Simulation summary

crystal  space group  case  measured  theory  remark  result
Ru₂GeSi  P2₁  -  RuSi0.5Ge0.5 (alloy, P213): band gap 0.2 eV (electrical transport)  GW (G0W0 from PBE)  doubtful: the step to a band edge, which was taken from another method's bands, may not hold here  calculated energy gap 0.30 eV
Bi₂Sc₂SeTe₅  -  2D sheet  -  LDA  doubtful  CBM depth below vacuum 4.55 eV
LaRhGe₃  I4mm  under biaxial strain of -2.4% in the (110) plane  -  PBEsol  -  DOS within ~0.2 eV of E_F 0.349 states/eV per atom; strain energy 13.55 meV per atom; avg. in-plane stress (+ = tension) -4.678 GPa
NiMoP₂  P6₃/mmc  -  -  r²SCAN  -  volume per atom 13.4 Å^3/atom
La₂ScAlO₆  I4/m  -  -  MACE-MPA-0 (machine-learned potential)  without LO-TO splitting  highest optical phonon frequency at Γ 697 1/cm
GeSiO4  Cmmm  -  -  LDA  -  softest optical mode frequency at q = 0 (negative if unstable) 181.3 1/cm; average high-frequency dielectric constant 3.842; n_avg (long-wavelength limit, mean over directions) 1.960
BaHfAg₂Sb₄  P4mm  -  -  PET-OMAD-S (machine-learned potential)  -  E_f -0.41 eV per atom
HfZrO₄  Pmmn  -  -  r2SCAN+rVV10  -  E_f -3.80 eV per atom